Calculated properties

crystal & symmetry & case & theory & remark & calculated E$_g$ [eV] & measured \\
\hline
Fe3IrPtNi & P4mm & - & DFT-LDA & not the ground state & 0.00 & - \\
Heusler YAu2In & Fm-3m & - & MS2 & - & 0.00 & - \\
ZrI4 & C2/c & - & DFT (PBEsol) & - & 1.53 & - \\
CaZrPd$_4$P$_4$ & C2/m, monoclinic & - & DFT (PBEsol) & - & 0.00 & - \\
Hf3ZrO8 & P-4m2 & +2% biaxial strain in the (100) plane, other dimensions held & DFT (PBE) & - & 4.28 & - \\
RuNi & P4/nmm, tetragonal & - & DFT (PBEsol) & - & 0.00 & - \\
WSn$_2$ & P6$_2$22, hexagonal & - & HSE03 & - & 0.34 & - \\
Ta$_5$MoN$_6$ & P$\bar{6}$m2, hexagonal & - & DFT (PBE) & - & 0.00 & - \\
MoHfP$_2$ & P$\bar{3}$m1, trigonal & +2.4% uniaxial strain along [11-20] & DFT-LDA & - & 0.00 & - \\
strontium titanium oxide (SrTiO$_3$) & R3m, rhombohedral & - & GW (G0W0 from PBE) & - & 3.68 & SrTiO3 (Pm-3m): band gap = 3.2 eV (powder, photoelectrochemical photocurrent spectrum) \\
ordered BaZr$_{0.5}$Ti$_{0.5}$O$_3$ & Fm$\bar{3}$m, cubic & started as Fm-3m & HSE06 hybrid DFT & - & 3.86 & BaZr0.5Ti0.5O3 (alloy, Pm-3m): band gap = 3.3 eV (diffuse reflectance) \\
VAsCl & Amm2, orthorhombic & -4.5% biaxial strain in the (100) plane & rVV10 & - & 0.00 & - \\
La4Ti3O12 & R-3 & - & HSE06 hybrid DFT & - & 4.53 & optical gap = 3.9 eV (at an unstated temperature, from a diffuse-reflectance Tauc plot, on a powder) \\
SD-Li$_2$PNO$_2$ & - & - & HSE06@PBE & - & 7.45 & - \\
Co$_2$PBr & P3m1, trigonal & - & DFT-LDA & - & 0.00 & - \\
In$_3$Ga$_3$PAs$_5$ & Pmm2, orthorhombic & +1.5% uniaxial strain along [001] & PBEsol0 & - & 1.45 & - \\